Simulation summary

Compound  Space group  System  Functional  Remark  Result  observed
perovskite BaTiO3 with 5 Sn for Ti in 8 formula units  -  one quasi-random cell, stress-free, space group Amm2, pseudocubic axes a ≤ b ≤ c  PBEsol on r2SCAN+rVV10 geometries  this method missed its lab check  ε_∞,aa 5.16; high-frequency dielectric constant along b 5.04; optical permittivity ε_∞ along c 5.04  -
gas-phase ion-pair formation e⁻ + Ir(EtCp)(cod) → Ir(cod)⁺ + EtCp⁻ + e⁻  -  cod: 1,5-cyclooctadiene  ωB97M-V//ωB97X-D3(BJ)  not checked against measurements  thermochemical onset at 0 K 9.30 eV  -
Hf(NEt2)4 adsorbed on hydroxylated anatase TiO2(001), with 4.7 terminal OH per nm²  -  adsorbed as the whole molecule, 0.39 per square nanometre  r2SCAN+rVV10  the gap nearly closes, so it's sensitive to the cell and method; the real surface's reconstruction is left out; at best metastable, as a reacted form is lower in r2SCAN+rVV10  net charge of the adsorbed species by Bader partitioning 0.19 e; vacuum-level change caused by the adsorbate -0.35 eV  -
pre-reaction complex of the gas-phase protolysis AlH(CH3)2 + N2H4 → AlH(NH2NH)(CH3) + CH4  -  2S+1 = 1  PW6B95-D3(BJ)//ωB97X-D3(BJ)  not checked against measurements  H − H(separated reactants) at 298 K -107.7 kJ mol⁻¹  -
the gas-phase dissociation SnCl3(SMe)⁺ → SnCl3 + SMe⁺  -  -  ωB97M-V//ωB97X-D3(BJ)  not checked against measurements  dissociation energy at 0 K 2.57 eV  -
Σ51(117)[1-10] symmetric tilt GB in fcc Ir  -  -  RPBE  the same calculation in r2SCAN missed its lab check  σ_GB (grain boundary energy) 1.575 J/m^2  -
Ru substituting for one Si atom at a depth of 2.5 Å in Ni/Si-terminated NiSi(111)  -  shortest axis b, longest axis c, ruthenium relaxes out of the lattice site  BEEF-vdW on rescaled rev-vdW-DF2 geometries  the same calculation in rev-vdW-DF2 missed its lab check on pure metals; a whole plane shifted sideways, so it may depend on the slab's size  E_sub (Ru replacing Si, solid Ru and Si as references) 1.43 eV; solute segregation energy (zero at the corresponding site 4.9 Å deep, negative where this site is more stable) -0.73 eV  -
single Sr atom on unsupported graphene with one V_C point defect  -  -  r2SCAN+rVV10  this method missed its lab check  E_sheet + E_free atom − E_sheet+atom at the most stable site 3.53 eV; saddle-point energy for permeation relative to the free atom 3.66 eV; adsorption energy at the most stable site relative to bulk Sr, negative if more stable than the bulk -1.55 eV; energy of the penetration transition state referenced to bulk Sr 5.64 eV; ΔE_min (ref. adatom on pristine sheet) -2.27 eV; energy of the penetration transition state referenced to the adatom on the pristine sheet 4.91 eV  -
short-circuited RuO2(100)/AlN(0001)/RuO2(100) capacitor with a wurtzite film and O-terminated electrodes  -  rutile RuO2 strained onto a monodomain film 8 cation planes thick  spin-polarized r2SCAN+rVV10 on geometries relaxed without spin  the same calculation in r2SCAN+rVV10 missed its lab check; an electrode reconstructed; an interface reacted; includes any change in the interface's bonding  Δφ_Bn on switching P from pointing toward the electrode to pointing away from it 1.50 eV  -
an O vacancy in a stack of amorphous SiO2 between Mo(110) electrodes with 1.8 more O per nm²  -  7.7 Å from the electrode's outer plane at interface 2, in the amorphous SiO2, at a site bonded to 2 Si, 8.9×10¹³ per cm²  LAK  one site in one model  charge state of the defect when the electrode sets the Fermi level 0.00 e; ΔN_Bader of the electrode due to the defect (positive for electrons gained) -0.03  -
gas-phase dissociative ionization e⁻ + BCl2(dmae) → BCl(dmae) + Cl⁺ + 2 e⁻  -  dmae: 2-dimethylaminoethoxo  ωB97M-V//ωB97X-D3(BJ)  not checked against measurements  thermochemical onset at 0 K 18.25 eV  -
Mo self-diffusion along the Σ7 (321)[-111] symmetric tilt grain boundary in bcc Mo  -  -  RPBE  the same calculation in r2SCAN missed its lab check  Mo monovacancy formation energy 1.52 eV; energy of formation of a Mo self-interstitial 1.60 eV  -
gaseous ZnEt(iBu)  -  name: ethyl(isobutyl)zinc  ωB97M-V//ωB97X-D3(BJ)  -  change in cation energy upon geometry optimization from the neutral structure -0.45 eV  -
gaseous PCl2(NHMe)  -  -  PBE0-D3(BJ)  -  permanent dipole moment 3.11 D; energy of the highest occupied molecular orbital -7.70 eV; theoretical energy difference between the LUMO and the HOMO 6.83 eV; vibrational zero-point energy 153.7 kJ mol⁻¹; molar entropy under standard conditions of pressure, 298 K 359 J/(mol K); harmonic frequency of the mode with the highest IR intensity 473 cm⁻¹  -
the Σ3 (11-1)/(-1-15)[1-10] asymmetric tilt grain boundary in bcc Ta  -  -  r2SCAN  -  d_min(Ta-Ta) 2.58 angstrom  -
polar orthorhombic (Pca21) HfO2 with Al on 6.25% of the cation sites and compensating vacancies on 1.56% of the O sites  -  (001) film at -3% biaxial strain, one quasi-random Hf30Al2O63 cell, lowest unconstrained path found for polarization reversal in 32 formula units  PBEsol  not checked against measurements; the path passes a structure below both polar states  ferroelectric switching barrier 34.2 meV per formula unit  -
4H-SiC  -  lithium-for-silicon substitution, neutral defects on silicon k sites in 4H, 3 unpaired spins each, orientationally averaged  PBEsol (partly with r2SCAN force constants) + T-matrix and Boltzmann transport  the same calculation in r2SCAN missed its lab check; leaves out scattering by the defect's spin or reorientation; the change in the bonds probably reaches beyond the atoms calculated; from a small supercell, whose images affect the defect strongly  lattice heat conductivity for 1 × 10¹⁷ defects per cubic centimetre at room temperature 424 W/mK; lattice thermal conductivity at room temperature for a defect concentration of 1 × 10¹⁸ cm⁻³ 414 W/mK; 300 K lattice thermal conductivity at a defect density of 1E19 cm-3 345 W/mK; 300 K lattice thermal conductivity at a defect density of 1E20 cm-3 178 W/mK  -
amorphous In-Ga-Zn-O (In:Ga:Zn = 1:1:2)  -  O atom (neighbours Zn at 1.87 Å (which has 4 O), Zn at 1.92 Å (4 O), In at 2.12 Å (5 O); 3.22 Å from the defect) at an O vacancy (charge +2; the missing O was bonded to 1 In, 1 Ga and 2 Zn; nearest metals Zn at 2.4 Å, Zn at 2.4 Å, Ga at 2.6 Å, Zn at 3.3 Å and Ga at 3.4 Å)  LAK on r2SCAN geometries  such values missed their lab check; a learned potential made the glass; includes a lasting rearrangement of the glass  electric quadrupole coupling constant C_Q of the O-17 nucleus -2.20 MHz; η (EFG) 0.69  -
hexagonal Li2Sb  P-62c  -  r2SCAN  -  unit-cell parameter a 7.941 angstrom; length of lattice vector c 6.520 angstrom  a = 7.946, c = 6.527 Å (diffraction)
amorphous GaZnO_x (Ga/Zn = 2/1)  -  O atom (bonded to 2 Ga and 1 Zn; 3.60 Å from the defect) at an O vacancy holding one H (charge -1; as H on metal; the missing O was bonded to 2 Ga and 1 Zn; nearest metals Ga at 1.4 Å, Zn at 1.5 Å, Ga at 2.1 Å, Zn at 3.1 Å and Ga at 3.3 Å)  r2SCAN  not checked against measurements; a learned potential made the glass; metals trap two of the electrons, and in HSE06 such forms are almost never as stable as charge +1; without the cell's charged background, about 0.2 eV higher per unit of positive charge; with the core hole its sign may differ  initial-state O 1s binding energy relative to the average for oxygen in the defect-free film 0.08 eV; initial-state chemical shift of the O 1s XPS binding energy from the same atom's defect-free value -0.03 eV  -
3C-SiC (space group F-43m) with 1.56% of the C atoms replaced by Bi (7.6×10²⁰ cm⁻³)  -  ordered array of charge-neutral dopants, undoped r2SCAN cell parameters, dopant point group -43m  r2SCAN  not checked against measurements  average distance from Bi to its nearest neighbors 2.341 angstrom; magnitude of the Bi off-centring from the lattice site 0.00 angstrom; ⟨d_NN⟩ of the replaced atom in the pure host 1.887 angstrom  -
gas-phase reaction GaHMe2 → GaMe2 + H  -  -  a collision-limit estimate on ωB97M(2)//PBE0-D3(BJ)  not checked against measurements  log10 of an upper bound on the high-pressure rate constant in s⁻¹ at 200 °C -20.8; log10 of an upper bound on the high-pressure rate constant in s⁻¹ at 300 °C -14.2; log10 of an upper bound on the high-pressure rate constant in s⁻¹ at 400 °C -9.6  -
diamond(111), with one H on each top C atom  -  etch step (*C)3CH + H2O(g) → (*C)3C(OH) + H2(g) (H2O replacing H), surface area of 0.88 nm² per cell  transition-state theory on HSE06-D3(BJ)//r2SCAN+rVV10  r2SCAN+rVV10 missed its lab check on barriers  base-10 logarithm of the forward rate per unoccupied site in s⁻¹, from the gas at 1 Torr, 25 °C -65.0; base-10 logarithm of the forward rate per unoccupied site in s⁻¹, from the gas at 1 Torr, 250 °C -35.1; base-10 logarithm of the forward rate per unoccupied site in s⁻¹, from the gas at 1 Torr, 600 °C -18.8; log10 of the unimolecular rate constant in s⁻¹ at 25 °C, adsorbed state to transition state -58.3  -
peroxide defect formed by hole self-trapping (charge state +2) in a-In2O3  -  charge +2, as a peroxide ion, with O bonded to In at 2.15 Å, In at 2.30 Å, and O bonded to In at 2.15 Å, In at 2.20 Å  r2SCAN  a learned potential made the glass  d(O–O) 1.470 angstrom; harmonic frequency of the defect's highest localized mode with the host clamped 888 cm⁻¹; mean QTAIM charge of those O atoms -0.69 e  -